Calculated properties

Formula	Space group	Case	experiment	Method	Remark	Formation energy per atom [eV atom⁻¹]
lithium metatitanate	Immm, #71	-	Li2TiO3 (C2/c): formation enthalpy -1670.7 kJ/mol (298.15 K)	MACE-MPA-0 (machine-learned potential)	-	-2.7
ordered Sn0.375Si0.375Ge0.25	Cm, #8	-	-	DFT (PBE)	-	0.2
Sn3S4Se2	Cm, #8	2D slab, 1-layer-thick film	-	PET-OMAD-S+D3(BJ) (machine-learned potential)	-	-0.4
ordered Sn0.25Ge0.5Si0.25	I212121, #24	-	-	PET-OMat-S (machine-learned potential)	-	0.1
Al2Ti3N5	C2/m, #12	-	-	DFT-LDA	doubtful: it includes the strain energy of another functional's geometry	-2.1
IrPt3Si4	Pm	-	-	DFT (PBE)	-	-0.7
MgZnAsCl	P3m1	-	-	PBE+D3(BJ)	-	-0.7
PdNiGeSi	Pmn21	-	-	r2SCAN meta-GGA	-	-0.4
In3Ga2P3As2	Cm	-	-	PET-OMat-S (machine-learned potential)	-	-0.3
HfTiN	Cmmm	-	-	r2SCAN meta-GGA	-	-1.4
SrZn3Cu2	P6/mmm	-	-	r2SCAN meta-GGA	-	-0.2
ordered MoS1.5Te0.5	Cm, #8	2D slab, 1-layer-thick film	-	r²SCAN+D3(BJ)	-	-0.8
In4Ga3BAl2Sb10	C2, #5	-	-	PET-OMat-S (machine-learned potential)	-	0.0
cesium magnesium tribromide	P63/mmc, #194	-	-	DFT (PBE)	-	-1.8
ordered InP0.5As0.25Sb0.25	Pm, #6	-	-	r2SCAN meta-GGA	-	-0.3
rhodium triantimonide	Im-3, #204	-	formation enthalpy -135.2 kJ/mol (powder, high-temperature direct synthesis calorimetry)	PET-OMat-S+D3(BJ) (machine-learned potential)	-	-0.4